Compound & Symmetry & System & Functional & Remark & Result & measured \\
\hline
lanthanum copper nitride La$_{3}$CuN$_{3}$ & P4/mmm & - & r²SCAN & - & phonon-limited basal-plane resistivity at 300 K 21.08 micro-ohm cm; phonon-limited resistivity along the c axis at 300 K 58.85 micro-ohm cm; electron-phonon mass enhancement parameter λ 0.266; electron mean free path at 300 K 10.88 nm & - \\
sodium aluminum hydride Na$_{2}$AlH$_{5}$ & P4/mmm & - & r²SCANh & - & atomic volume 11.9 Å3/atom & - \\
omega-Ti & - & - & rSCAN & - & average band velocity magnitude at E$_{F}$ 2.250 10⁵ m/s & - \\
Ti-Ag-Al compound Ti$_{2}$AgAl$_{3}$ & R$\bar{3}$m & - & LDA & - & electronic density of states near the Fermi level (within about 0.2 eV) 1.042 states/eV per atom; largest atomic spin magnetic moment 0.000 μB & - \\
Ni-In compound Ni$_{2}$In & Fd$\bar{3}$m & - & HSE06 & without LO-TO splitting & highest-frequency Γ mode without LO–TO splitting 327 cm⁻¹ & - \\
InCdCsBr$_{2}$Cl$_{4}$ & C2 & with the lattice vectors of CsZnInBr$_{2}$Cl$_{4}$ & GGA-PBEsol & - & lowest ω$_{opt}$(Γ) (< 0 if imaginary) 37.33 cm⁻¹; average electronic part of the relative permittivity 3.071; directionally averaged long-wavelength refractive index 1.752 & - \\
Sr$_{2}$ZnAsBi & P2$_{1}$/m & with the lattice vectors of Sr$_{2}$ZnPBi & M06-SX & - & calculated smallest direct gap 0.739 eV & - \\
Ni2InSn & Cmcm & - & GGA-PBEsol & - & electronic density of states near the Fermi level (within about 0.2 eV) 0.296 states/eV per atom; isotropic shear modulus μ (Hill approximation) 31.81 GPa; Hill Young's modulus E$_{H}$ 88.17 GPa; Poisson's ratio (Hill) 0.386; isotropic aggregate V$_{P}$ 4.223 km s⁻¹; polycrystalline transverse sound velocity 1.821 km s⁻¹ & - \\
YTaN2O & Pmc21 & - & HSE06 & - & calculated bandgap 2.49 eV & YTaN2O (alloy, Pnma): band gap = 2.1 eV (diffuse reflectance) \\
Ti2Ru3Al & P4/mmm & +3.6% biaxial strain in the (001) plane & GGA-PBEsol & without LO-TO splitting & highest-frequency Γ mode without LO–TO splitting 372 cm⁻¹ & - \\
AgScSSe & Cm & ε$_{biax}$ = -1% in the (010) plane & PBE0 & - & calculated bandgap 2.32 eV & - \\
potassium copper iridium hydride K$_{2}$CuIrH$_{6}$ & P$\bar{3}$m1 & - & GGA-PBEsol & - & average electronic part of the relative permittivity 3.919; directionally averaged long-wavelength refractive index 1.980 & - \\